Calculated properties

With r²SCAN, we obtain for MgScAlO4 [R3m, No. 160] an ordinary refractive index of 1.882 and a refractive index n_c (E ∥ c) of 1.778. In the lab, MgScAlO4 (YbFe2O4 type, R-3m) shows a refractive index of 1.8409 (single crystal, at 589 nm, in the basal plane, variable angle spectroscopic ellipsometry) and a refractive index of 1.7726 (single crystal, at 589 nm, along c, variable angle spectroscopic ellipsometry).
With r²SCAN, we obtain for KZnPO4 [Pna21, No. 33] a refractive index for polarisation parallel to the a-axis of 1.558, a refractive index for light polarized along the b axis of 1.583 and a refractive index n_c (E ∥ c) of 1.594.